Computed values

According to GGA-PBE, Co3PdSi4 in R3 has a lattice parameter a of 6.388 Å, a unit-cell parameter c of 7.955 Å, a mass density of 7.011 g cm⁻³, a mean NN distance of 2.348 Å and an average distance from Pd to its 13 nearest neighbors of 2.624 Å.
At the WC level, the MnNiTe2(10-10) surface in P-3m1 (3.5 Å film) (remark: doubtful: it includes the strain energy of another functional's geometry) shows a surface energy per unit area of 0.7 J m-2.
According to MACE-MPA-0 (machine-learned potential), C49 titanium disilicide has a formation energy from the elements of -0.6 eV per atom. Experimentally, TiSi2 (Fddd) has a formation enthalpy of -171 kJ/mol (solute-solvent drop calorimetry).
According to GGA-PBE, InSi2TaO8 in I-4m2 has a lattice parameter a of 6.589 Å and a unit-cell parameter c of 6.013 Å.
According to GGA-PBE, the V_Mo^{0} defect (site 1 of 2) in MoN (molybdenum mononitride) in P6_3/mmc (32-atom cell) (remark: doubtful: the k-mesh, or the interpolation on it, may be too coarse) has a DOS within ~0.4 eV of E_F of 0.404 states/eV per atom.
According to GGA-PBE, the Cu_Si defect in NbSiAs in P4/nmm (1 in 8) has a substitution energy of 1.0 eV.
According to r²SCAN, the B_N defect (next to 1 Hf, 1 Ti and 4 Zr) in HfZr2Ti2N5 in Cm (1 in 15) has a lattice parameter a of 10.48 Å, a unit-cell parameter b of 3.168 Å, a unit-cell parameter c of 7.758 Å, an average nearest-neighbor distance at the 6-coordinate dopant site of 2.261 Å and a per-atom volume change ΔV/V_0 of 1.204 %.
At the rSCAN level, the O_i^{0} defect in ordered Mo0.5W0.5S2 in P-6m2 (24-atom cell, from the pure elements) (remark: doubtful: it includes the strain energy of another functional's geometry) shows a formation energy E_f of 1.8 eV.
At the GGA-PBE level, the Mg3Zn2HgO6(100) surface in C2 (14.7 Å film) shows a calculated energy gap of 1.2 eV.
According to HSE06@PBE, the V_Ge^{0} defect in Zn3GeO4 in R3m (32-atom cell) has a calculated maximum bandgap in the neighbourhood of the Fermi energy of 1.133 eV and a calculated E_gap (HOMO-LUMO) of 1.133 eV.
According to HSE06@PBE, the MgCd2SeTe2(11-20) surface in P3m1 (8.9 Å film) has an electron affinity χ of 3.5 eV.
At the SevenNet-0+D3(BJ) (machine-learned potential) level, the Br_Se defect (site 3 of 3) in In3GaTeSe3 in P3m1 (1 in 12) shows a substitution energy of -0.4 eV.